Simulation summary

CO2 in Pnma, at 1 GPa by DD-RSH-CAM -> calculated electronic band gap 12.3 eV
orthorhombic VInO4, at 10 GPa by SCAN -> calculated electronic band gap 3.6 eV
Cd3N in P-6m2 by PBEsol+SOC -> calculated electronic band gap 0.0 eV
CdBr3 in C2 by optB88-vdW -> calculated electronic band gap 2.2 eV
In5P2As3 in I-4m2, +1.6% biaxial strain in the (110) plane, other dimensions held by revPBE0 (remark: doubtful: the k-mesh, or the interpolation on it, may be too coarse) -> calculated electronic band gap 1.1 eV; vs lab value: In5P2As3 (alloy, F-43m): band gap 0.79 eV (film, 77 K, photoluminescence)
Ni11Hf9 in I4/m, at 6 GPa by r2SCAN+SOC -> calculated electronic band gap 0.0 eV
AlO in P4_12_12, at the lattice parameters of GaO by DSH -> calculated electronic band gap 5.2 eV
ilmenite-type NbLiO3, +1.5% axial strain in the [1-100] direction by RS-DDH -> calculated electronic band gap 6.1 eV; vs lab value: unstrained NbLiO3 (R3c): band gap 4.0 eV (approximate)
ordered Zn0.2Hg0.8Se0.4Te0.6 in I-4m2 by SG4 -> calculated electronic band gap 0.0 eV
Cr3Pt in Pm-3m by hybrid DFT (HSE06) -> calculated electronic band gap 0.0 eV
CsCrSb2S7 in C2, spins parallel by hybrid DFT (HSE06) (remark: doubtful: the step to a band edge, which was taken from another method's bands, may not hold here) -> calculated electronic band gap 2.1 eV
Mn4Pt2CuAg in C222, +2% biaxial strain in the (001) plane by hybrid DFT (HSE06) -> calculated electronic band gap 0.0 eV